[DFT-PBEsol] C15 TaV₂ in Fd-3m, no. 227, -1.6% equibiaxial strain in (111) (remark: without LO-TO splitting): top optical phonon = 382 cm-1
[DFT-r2SCAN] CdZn₃SeTe₂S in Pm, no. 6: energy of formation = -0.68 eV/atom
[CAM-B3LYP] YNbO₄ (yttrium orthoniobate) in P2/c, no. 13, pressure: 2.5 GPa: calculated smallest direct gap = 8.586 eV; vs experiment: YNbO4 (monoclinic fergusonite, C2/c) at ambient pressure: band gap 4.56 eV (powder, 300 K, diffuse reflectance)
[PBEsol+DMFT] VNi5 in P-62m: largest lasting moment of a d shell in the paramagnet = 0.281 μB, largest instantaneous moment of a d shell = 1.921 μB, mass enhancement of the quasiparticles = 1.535
[DFT-PBEsol] Cs3Cu3As2 in R-3m (remark: doubtful): mean electron mass = 0.52 m_e
[DFT (LDA)] Mo₂SSe₂Te in Pm, no. 6, +1% equibiaxial strain in (001): energy relative to the unstrained cell = 2.545 meV/atom, mean in-plane stress, positive in tension = 2.127 GPa
[DFT-HSE06] TiIrBi in F-43m, no. 216: energy of formation = -0.67 eV/atom
[N12-SX] RbSnH₂ in C2, no. 5, in the RbGeH₂ lattice: calculated smallest direct gap = 2.757 eV
[GW (G0W0 from HSE06)] SrCa₂TeO₆ in R-3, no. 148: calculated smallest direct gap = 6.881 eV
[DFT (LDA)] Fe4SbAs in Imma (remark: doubtful: it includes the strain energy of another functional's geometry): energy of mixing from Fe2As and Fe2Sb in the P4/nmm structure = 42.46 meV/atom
[DFT (LDA)] GePTe₃ in R-3, no. 148, -3% equibiaxial strain in (0001) (remark: without LO-TO splitting): top optical phonon = 295 cm-1
[HSEsol] SnSi₉ in R3m, no. 160 (remark: doubtful: the gap is so narrow that the bands may be inverted): hole mass (harmonic mean over directions) = 0.234 m_e
[DFT-r2SCAN] Zr2Ag3 in I4/mmm: density = 8.666 g/cm³, mean distance to the nearest neighbour = 2.913 Å, lattice constant a = 3.490 Å, lattice constant c = 15.92 Å, mean distance from the Zr site to its 14 nearest neighbours = 3.142 Å
[DFT-PBEsol] Ru3Al5 in P2/m (remark: without LO-TO splitting): top optical phonon = 403 cm-1
[DFT-r2SCAN] BeZnSn₂As₄ in I-42m, no. 121: lattice constant a = 5.781 Å, lattice constant c = 11.36 Å, density = 5.349 g/cm³, mean distance to the nearest neighbour = 2.389 Å
[DFT-r2SCAN] TiAuAl₂ in P4/mmm, no. 123 (remark: without LO-TO splitting): top optical phonon = 355 cm-1
[DFT-r2SCAN] half-Heusler HfPtGe: energy of formation = -1.07 eV/atom
[optB88-vdW] Mg₃Zn₄O₇ in R3m, no. 160: hole mass (harmonic mean over directions) = 0.877 m_e
[DFT-PBEsol] LaMn2GeSi in I4mm: volume = 16.9 Å³/atom
[SevenNet-l3i5 (machine-learned potential)] YSeF in P4/nmm: volume = 18.1 Å³/atom; vs experiment: YSeF (Pnma): volume 21.28 Å³/atom (diffraction)
[DFT-HSE06] wurtz-stannite Ag₂CdSiS₄, +2.4% equibiaxial strain in (010): calculated band gap = 2.18 eV; vs experiment: unstrained Ag2CdSiS4 (Pmn21): band gap 2.56 eV (powder, diffuse reflectance)
[PBEsol+D3] LiAuH₂ in R-3m, no. 166: volume = 9.5 Å³/atom
[DFT-HSE06] InAs in P63/mmc: volume = 23.2 Å³/atom; vs experiment: InAs (F-43m): volume 27.79 Å³/atom (diffraction)
[PBEsol+SOC] CrMo₂Pd₆Zn₃ in Cmmm, no. 65 (remark: not the ground state): density of states within about 0.4 eV of the Fermi level = 0.600 states/eV per atom, largest spin moment on one atom = 3.015 μB, largest orbital moment on one atom, in size = 0.017 μB